DFT results

According to r2SCAN+rVV10, HgCu2SiSeS3 in #31 has a shear modulus G of 28 GPa and a Young's modulus of elasticity of 76 GPa. At the r2SCAN+rVV10 level, antimony oxysulfide (Sb2OS2) in #129 shows an enthalpy of formation of -0.63 eV atom⁻¹. At the r2SCAN meta-GGA level, the (120) surface plane of perovskite NbCaO3 shows a work function of 2.51 eV. Experimentally, CdO (Fm-3m) has a volume of 12.94 Å³/atom (diffraction). At the r2SCAN meta-GGA level, wurtzite cadmium oxide shows an average volume per atom of 16.2 Å³ per atom. At the the filling of voids (r2SCAN) level, Al2WO6 in P-31m (element: Li) shows a moles of Li atoms taken up per mole of host formula units of 2. According to r2SCAN meta-GGA, the (041) surface plane of PbCu2Y2 in #65 (remark: on (041), with the saddle 0.54 eV below the gas) has a r2SCAN activation energy for H2O dissociation from the gas phase of 0.00 eV. At the r2SCAN+rVV10 level, SnLa2S5 in #55 shows an average volume per atom of 22.5 Å³ per atom. According to r2SCAN+rVV10, ordered Sr0.2Ca0.8O in #12 has a shear modulus G of 77 GPa and a Young's modulus of elasticity of 188 GPa. At the r2SCAN+rVV10 level, LaSrO in #12 shows a calculated density of 3.59 g cm⁻³, a signed distance to the hull of all other phases (positive above) of 55 meV atom⁻¹, an atomization energy per atom of 5.04 eV atom⁻¹ and a DOS(EF) of 0.44 per eV per atom. At the band alignment in G0W0 (on r2SCAN's bands) level, the (100) surface plane of lead sesquioxide (Pb2O3) in #14 shows an IP (G0W0) of 6.34 eV and a depth of the G0W0 conduction band minimum below the vacuum level at the most stable surface of 4.10 eV. Experiment gives Mn2YbSb2 (P-3m1) a volume of 26.35 Å³/atom (diffraction). At the r2SCAN meta-GGA level, Mn2YbSb2 in #164 shows an average volume per atom of 25.6 Å³ per atom. According to r2SCAN meta-GGA, Fe4ZrSi2 in #58 has an enthalpy of formation of -0.41 eV atom⁻¹. According to the study of adsorption in HSE06+D4 (starting from r2SCAN's structures), the (111) surface of Ba3Sn5 in Cmcm has a hydrogen adsorption energy E_ads at the HSE06-D4 level of -0.12 eV, an E_ads of CO (HSE06+D4) of -0.46 eV and a difference in adsorption energies (H minus CO) at the HSE06-D4 level of 0.34 eV. According to r2SCAN meta-GGA, CrInMgSe4 in #74 has a computed band gap Eg of 1.22 eV. According to r2SCAN meta-GGA, the (0001) surface plane of GaCoMn in #164 has a surface energy γ of 1.52 J/m2. According to r2SCAN+rVV10, Bi3LaSe6 in #11 has an average volume per atom of 27.9 Å³ per atom. At the r2SCAN meta-GGA level, the (01-2) surface plane of Nb5Ta4Ti2 in #2 shows a work function of 4.04 eV. At the HSE06 hybrid DFT level, Al5As3S3 in #25 shows an enthalpy of formation of -0.86 eV atom⁻¹. According to the study of adsorption in HSE06 (starting from r2SCAN+rVV10's structures), the (110) surface of MgSnP2 in I-42d has an E_ads(H) from HSE06 of -0.41 eV. According to r2SCAN meta-GGA, WLiNa3O5 in #2 has an average volume per atom of 11.3 Å³ per atom. According to r2SCAN meta-GGA, CdAg7 in #225 has a net spin moment of 0.00 Bohr magnetons per atom. At the r2SCAN+U ΔSCF, scaled to measurement level, strontium metaborate (SrB2O4) in #60 shows an estimated position of the lowest-energy 4f–5d absorption of trivalent cerium of 3.94 eV. At the r2SCAN meta-GGA level, a neutral missing Zn atom in ZnCd2Se3 in #44 (Zn-rich) shows an energy of formation of 3.78 eV. According to r2SCAN+rVV10, CdAg2SiS4 in #82 has an elongation of the Wulff shape of 1.2, a flatness of the equilibrium crystal shape of 1, a surface area fraction of the dominant form on the equilibrium crystal shape of 76 %, a mean specific surface energy of the Wulff polyhedron of 0.56 J/m2, a 5 nm particle formation energy of -0.457 eV atom⁻¹ and an equilibrium morphology sphericity of 0.91.